Simulation summary

According to HSE06 hybrid DFT, a lead substitutional on indium (site 1 of 4) in ordered In0.5Ga0.5P0.875As0.125 (Cm) (1-in-12 replacement) (remark: doubtful) has a ΔE_sub of 2.09 eV.

According to r2SCAN meta-GGA, a (110)-oriented slab of Au1 Ba2 Mg1 (slab thickness of about 8 Å, indexed in the ordered cell, Au atoms nearest the surface replaced with Cu) has a workfunction of 2.33 eV.

At the GGA-PBEsol level, a (100)-oriented Be1 Na1 P1 surface (P4/nmm) (9.4-Å-thick slab) shows an electron affinity of 2.51 eV.

At the r2SCAN meta-GGA level, a neutral aluminum-on-nitrogen antisite (site 1 of 2) in Al2 N3 Ti5 (R-3m) (calculated in a cell of 40 atoms) shows a mean outward displacement of first-shell atoms from the defect site of 0.217 angstrom and a max. displacement of host atoms of 0.217 angstrom.

Experimentally, Rh3 Ta1 (Pm-3m) has a volume of 14.38 Å³/atom (diffraction). At the GGA-PBEsol level, Rh3 Ta1 (R-3m) shows a mean atomic volume of 14.2 Å3/atom.

At the MACE-MPA-0 (machine-learned potential) level, C1 N2 V1 W2 (P-6m2) shows a mean atomic volume of 9.6 Å3/atom.

According to r2SCAN meta-GGA, Cd1 Ga2 In3 Zr10 (Fmm2) has a mean atomic volume of 21.6 Å3/atom.

According to r2SCAN meta-GGA, a manganese substitutional on vanadium in Ir1 V3 Zr2 (R-3m) (1-in-12 replacement) (remark: doubtful: the average over energy may be far from the value at the Fermi level itself, and can even change the other way) has an electronic DOS in a window of about ±0.4 eV centered on the Fermi energy of 0.777 states/eV per atom.

According to GGA-PBEsol, KBaHgSb (F-43m) (remark: without LO-TO splitting) has an ω_max(Γ) of 124 cm⁻¹.

According to GGA-PBEsol, Li3AlGa2O6 (Cm) (remark: doubtful) has a relative permittivity εr (electronic contribution, averaged over directions) of 3.525 and a direction-averaged n(0) of 1.878.

According to r²SCAN+SOC, the (110) surface of Ca3Pd2Au (P4/mmm) (9.9 Å film) (remark: doubtful: it includes the strain energy of another functional's geometry) has an E_surf of 0.74 J/m².

According to r2SCAN meta-GGA, a nickel substitutional on cobalt (11-fold site) in Co5 Ge3 Mn1 (P6_3/mcm) (1-in-20 replacement) (remark: not the ground state; doubtful: the cells may differ in a second way, such as a distortion that only some of them made, so their differences needn't come from the stated change) has an electronic DOS in a window of about ±0.4 eV centered on the Fermi energy of 0.641 states/eV per atom, a spin polarization near the Fermi level of -36.40 % and a total spin moment ms of the cell of 34.31 μB.